Formula, Space group, System, Method, Remark, Result, lab value
Co2HfSi2, "Fmmm, no. 69", -, DFT-HSE06, -, volume 13.0 Å³/atom, -
body-centered cubic Ta, -, -, spline MEAM (force field), -, volume 18.4 Å³/atom, volume 18.06 Å³/atom (diffraction)
Ra2LaSbO6, "R-3, no. 148", "under uniaxial strain of +1.5% in the [11-20] direction, other dimensions fixed", DFT-r2SCAN, doubtful: the reference from which the result counts may be unsound, energy relative to the unstrained cell 1.860 meV/atom, -
In2GaSb3, "Imm2, no. 44", -, DFT (LDA), -, volume 31.6 Å³/atom, -
CuAlSeTe, "I212121, no. 24", -, SCAN+rVV10, -, formation energy -0.51 eV/atom, -
K4ZnSb2, R-3m, +2% biaxial strain in the (10-10) plane, rev-vdW-DF2+U, -, volume 43.5 Å³/atom, -
BaMg3La2, "P4/mmm, no. 123", uniaxial strain ε = -4.5% along [110], DFT-r2SCAN, -, lattice constant a 3.954 Å; lattice constant c 12.97 Å; density 3.998 g/cm³; mean distance to the nearest neighbour 3.446 Å; shortest distance from Mg to its first shell of neighbours 3.373 Å; longest distance from Mg to its first shell of neighbours 3.983 Å, -
HfWO5, "Amm2, no. 38", -, HISS, doubtful, hole mass (harmonic mean over directions) 2.513 m_e, -
KAlO3, "P4mm, no. 99", -, SevenNet-0 (machine-learned potential), doubtful: the cell is unstable against strain in DFT, bulk modulus 56 GPa, -
ScCu2, "P6/mmm, no. 191", in the ScZn2 lattice, DFT-HSE06, -, theoretical band gap 0.00 eV, -
Pb4CdS5, "I4/m, no. 87", -, PET-OMat-S (machine-learned potential), -, elastic constant C44 15.81 GPa; Poisson's ratio (Hill average) 0.311; longitudinal speed of sound in a polycrystal 3.462 km/s; transverse speed of sound in a polycrystal 1.814 km/s; elastic Debye temperature 204.0 K, -
Cs2TlCl3, "Immm, no. 71", -, DFT (LDA), without LO-TO splitting, highest zone-center phonon frequency 148 cm-1, -
NaLi3Sr2Se4, "Cm, no. 8", -, PET-MAD-S 1.6 (machine-learned potential), -, volume 24.4 Å³/atom, -
Ca2Cu2Sn, "Cmmm, no. 65", -, DFT-PBEsol, without LO-TO splitting, highest zone-center phonon frequency 196 cm-1, -
GaAl3P3Sb, "Cm, no. 8", -, GFN1-xTB (tight binding), -, lowest optical phonon at the zone centre (negative if imaginary) 33.83 cm⁻¹, -
orthorhombic perovskite MgTiO3, "Pnma, no. 62", -, DFT-r2SCAN, -, density 4.058 g/cm³; mean distance to the nearest neighbour 1.969 Å; lattice constant a 5.273 Å; lattice constant b 7.402 Å; lattice constant c 5.039 Å; mean distance from the Ti site to its 6 nearest neighbours 1.956 Å, "MgTiO3 (R-3): density 3.91 g/cm³ (single crystal, synthetic crystals, specific gravity)"
Zr2RuCo3, R-3m, -, DFT-PBEsol, -, bulk modulus 215 GPa, -
GdPt5Al2, I4/mmm, -, DFT-HSE06, -, transverse speed of sound in a polycrystal 2.182 km/s; elastic Debye temperature 289.6 K, -
Hf3Rh, Fm-3m, -, BEEF-vdW, -, density of states within about 0.2 eV of the Fermi level 1.353 states/eV per atom; mean Fermi velocity 3.562 10⁵ m/s, -
Ta2BeCo3, R-3m, on the lattice of Ta2BeNb3, DFT-HSE06, -, net magnetic moment 1.36 μB/atom, -
GaAl3P2Sb2, "P-4m2, no. 115", uniaxial strain ε = -1% along [001], DFT-r2SCAN, doubtful, static dielectric constant 11.6, -
Ra4BiP3H4, R3m, -, DFT-PBEsol, -, mean electron effective mass 0.52 m_e, -
Ca4Au, Pm-3m, on the lattice of Ca4Ni, DFT-r2SCAN, -, phonon-limited resistivity at 300 K 22.1 μΩ cm, -
AgGaSn, "Fmmm, no. 69", in the CuGaSn lattice, BLYP, -, density of states within about 0.2 eV of the Fermi level 0.358 states/eV per atom, -